Calculated properties

Compound	Space group	Method	Result	experimental value
monoclinic Ni₃Ta	-	r2SCANh	lattice constant a 4.487 Å; lattice constant b 5.053 Å; lattice constant c 8.538 Å; cell angle β 101.02 degrees	a = 4.532, b = 5.125, c = 8.632 Å (quoted cell, on the paper's own axes)
α-calcium tetraborate	-	revTPSS	lattice constant a 7.892 Å; lattice constant b 9.909 Å; lattice constant c 14.458 Å; cell angle β 121.16 degrees	-
monoclinic WO2	P21/c	vdW-DF-cx	lattice constant a 5.569 Å; lattice constant b 4.911 Å; lattice constant c 5.664 Å; cell angle β 120.74 degrees	a = 5.557, b = 4.899 Å (single crystal, 104 K, synchrotron single-crystal X-ray diffraction, on the paper's own axes)
ruthenium oxide	P4₂/mnm	RPBE	lattice constant a 4.563 Å; lattice constant c 3.131 Å	a = 4.492, c = 3.106 Å (rutile, 295 K)